| compound | space group | theory | result | measured |
|---|---|---|---|---|
| LaIr2SnSi | P4/nmm, no. 129 | PBE | theoretical band gap 0.00 eV | - |
| spinel MgTi2S4 | Fd-3m, no. 227 | PBE | shear modulus 24 GPa; Young's modulus 66 GPa | - |
| antifluorite Li2S | Fm-3m, no. 225 | r2SCAN | density 1.66 g/cm³; energy above competing phases -789 meV/atom; cohesive energy 3.55 eV/atom | density 1.64 g/cm³, cohesive energy 247.9 kcal/mol (experimental atomization energy per formula unit) |
| Ca2BN2(N3) | C2/m, no. 12 | HSE06 | volume 15.6 Å³/atom | - |
| FeCoSi2 | P2_1, no. 4 | PBE | magnetic moment 0.26 μB/atom | - |
| CsHgClF2 | P4/mmm, no. 123 | r²SCAN+rVV10 | theoretical band gap 0.59 eV | - |
| K2NaYBi2 | Ibam | r²SCAN+rVV10 | theoretical least direct gap 1.28 eV | - |
| Rb2Zn(SeO3)2 | R-3m | r²SCAN+rVV10 | shear modulus 29 GPa; Young's modulus 76 GPa | - |
| MgCd2WO6 | R3, no. 146 | HSE06 with spin-orbit coupling | excess of the least direct gap over the band gap by HSE06 with spin-orbit coupling 0.15 eV; narrowing of HSE06's band gap by spin-orbit coupling 0.13 eV | - |
| Rb3Co2O5 | Cmc2_1, no. 36 | r²SCAN+U | volume 18.6 Å³/atom | - |
| Li2CrCl4 | C2/m, no. 12 | r²SCAN+rVV10 | volume 19.2 Å³/atom | Li2CrCl4 (C2/c): volume 20.39 Å³/atom (diffraction) |
| Y2SnSe5 | Pbam, no. 55 | r²SCAN+rVV10 | density 6.03 g/cm³; energy above competing phases 22 meV/atom; cohesive energy 4.72 eV/atom; states at Fermi level 0.02 per eV per atom | - |
| MnVO4 | I4_1md, no. 109 | r²SCAN+rVV10 | largest atomic moment 2.61 μB; magnetisation 0.82 T; size of the spin polarisation at Fermi level 100 %; lead of parallel spins over the best other order 14 meV per magnetic atom | - |
| PbMoO(BO3) | Pmc2_1, no. 26 | r2SCAN | largest atomic moment 1.13 μB; magnetisation 0.00 T | - |
| K3Sn5Cl3F10 | Cmcm, no. 63 | HSE06 | theoretical band gap 3.99 eV | - |
| Cs2SbICl5 | P4/mmm, no. 123 | HSEsol | magnetic moment 0.00 μB/atom | - |